With DFT (LDA), we obtain for Ni5Co5HfCa (space group Cmm2) ([010] axis strained uniaxially by -1.2%) a unit-cell parameter a of 4.731 Å, a b-axis length of 8.012 Å, a cell parameter along the c axis of 7.696 Å, a density of 9.185 g/cm^3, an average nearest-neighbor distance of 2.373 Å and a shortest Hf nearest-neighbour distance of 2.536 Å. With r²SCAN+D3(BJ), we obtain for Al3NAs2 (space group P3m1) a theoretical band gap of 0.00 eV. With PET-OMAD-S+D3(BJ) (machine-learned potential), we obtain for ordered AlP0.5Sb0.5 (space group P3m1) (uniaxial [11-20] strain of -1.5%, laterally clamped) a strain energy Es of 1.823 meV per atom and a uniaxial tensile stress (negative in compression) of -1.642 GPa. With MACE-MPA-0 (machine-learned potential), we obtain for ordered HgS0.5Te0.5 (space group P3m1) (in the Cd2STe lattice) (remark: without LO-TO splitting) a top zone-centre optical mode of 205 cm-1. Calculations on rutile MoO2 with TPSS yield a volume of 11.1 Å3/atom. In the lab, it shows a volume of 11.02 Å³/atom (diffraction). With DFT (LDA), we obtain for SnCdO2 (space group P4mm) (in the MgSnO2 lattice) a theoretical band gap of 0.42 eV. Calculations on ReK2Cl3Br3 (space group R3m) with DFT (PBE) yield a volume of 30.9 Å3/atom. With DFT (LDA), we obtain for CuSe3 (space group P4/mmm) a formation energy of 0.10 eV/atom. With PET-OMAD-S (machine-learned potential), we obtain for Ge3Si3N8 (space group P-6) (+2.4% biaxial strain in the (0001) plane) a volume of 11.8 Å3/atom. Calculations on ordered Sn0.25Si0.75O2 (space group C2) with DFT (r2SCAN) (remark: doubtful) yield a directional harmonic mean hole mass ⟨1/mh*⟩⁻¹ of 4.211 mₑ. Calculations on LiPTeO6 (space group Imma) with DFT (PBEsol) yield a bulk modulus B0 of 148 GPa. With LDA (VWN), we obtain for Hf3ZrO8 (space group Cmmm) a theoretical minimum direct band gap of 3.318 eV.